Crystal; Symmetry; Case; Functional; Remark; Result; experimental value
AuIn4; Ccce; -; DFT-r2SCAN; -; "ρ_calc 8.740 g cm⁻³; average distance from each atom to its closest neighbor 2.860 Å; lattice parameter along the a axis 6.429 Å; cell parameter along the b axis 12.07 Å; c-axis length 6.427 Å; average nearest-neighbor distance at the 4-coordinate In site 2.976 Å"; -
B2 N1 P1; P-6m2; -; rVV10; without LO-TO splitting; highest-frequency Γ mode without LO–TO splitting 1326 cm^-1; -
WMoSe4; P-6m2; +2% biaxial strain in the (0001) plane, other dimensions held; HSE06@PBE; -; calculated minimum vertical band gap 1.756 eV; unstrained WMoSe4 (alloy, P63/mmc): smallest direct gap 1.56 eV (optical absorption at room temperature)
In3Al2Sb5; R3m; at 1.5 GPa; PET-OMat-S (machine-learned potential); -; volume per atom 32.8 A^3/atom; -
ordered Sn₀.₅Si₀.₅O₂; C2; -; DFT-PBEsol; -; volume per atom 17.8 A^3/atom; -
GaAlAsSb; Pmm2; -; DFT-PBE; -; volume per atom 26.8 A^3/atom; -
cubic SrVO₃; -; -1.5% isotropic strain within the (110) plane; PET-OMat-S (machine-learned potential); -; volume per atom 11.7 A^3/atom; unstrained SrVO3 (Pm-3m): volume 11.33 Å³/atom (diffraction)
AgAlSSe; R3m; -; DFT-PBE; -; frequency of the lowest Γ-point optical mode (negative values denote imaginary frequencies) 48.36 cm^-1; -